With DFT-PBEsol, we obtain for BaPbZr2O6 (space group Amm2) (remark: doubtful) a hole mass (harmonic mean over directions) of 1.621 m_e. With DFT-PBE, we obtain for Co3Fe (space group Pm-3m) a density of states within about 0.2 eV of the Fermi level of 1.022 states/eV per atom, a spin polarisation near the Fermi level of -70.27 % and a largest spin moment on one atom of 2.679 μB. With DFT-PBE, we obtain for antiperovskite Ca3SnO (space group Pm-3m) a lattice constant a of 4.849 Å, a density of 3.714 g/cm³, a mean distance to the nearest neighbour of 2.625 Å, a shortest distance from O to its first shell of neighbours of 2.424 Å and a longest distance from O to its first shell of neighbours of 2.424 Å. Measurements on it find a = 4.83 Å (cubic antiperovskite). Calculations on CsCl-type NiMn with DFT-PBEsol yield a volume of 12 Å³ per atom. As measured, NiMn (Pm-3m) has a volume of 13.23 Å³/atom (diffraction). With DFT-PBEsol, we obtain for Li6MgF8 (space group Fm-3m) (+1% equibiaxial strain in (110)) an energy relative to the unstrained cell of 0.689 meV/atom and a mean in-plane stress, positive in tension of 1.252 GPa. Calculations on CaZn2 (space group P6/mmm) (+1% equibiaxial strain in (0001)) with MACE-MPA-0 (machine-learned potential) yield a volume of 22 Å³ per atom. With DFT-PBEsol, we obtain for Y2Sc3GaN6 (space group Cm) a hole mass (harmonic mean over directions) of 0.496 m_e. Calculations on Cd2ZnSe3 (space group I-4m2) (-3% biaxial strain in the (001) plane, other dimensions held) with MACE-MPA-0+D3(BJ) (machine-learned potential) yield an energy relative to the unstrained cell of 16.54 meV/atom and a mean in-plane stress, positive in tension of -3.561 GPa.